HSE06+D3(BJ) predicts that Mg2TeCl2 (R-3m) has a calculated largest energy gap near the Fermi level of 2.037 eV and a calculated highest occupied to lowest unoccupied eigenvalue gap of 2.037 eV.
In the lab, undoped V2O5 (Pmmn) shows an optical gap of 2.31 eV (powder, diffuse reflectance). HSE06 predicts that Sb$_{V}$ in alpha-V$_2$O$_5$ (#59) (1/8 substitution) has a calculated largest energy gap near the Fermi level of 2.792 eV and a calculated highest occupied to lowest unoccupied eigenvalue gap of 2.792 eV.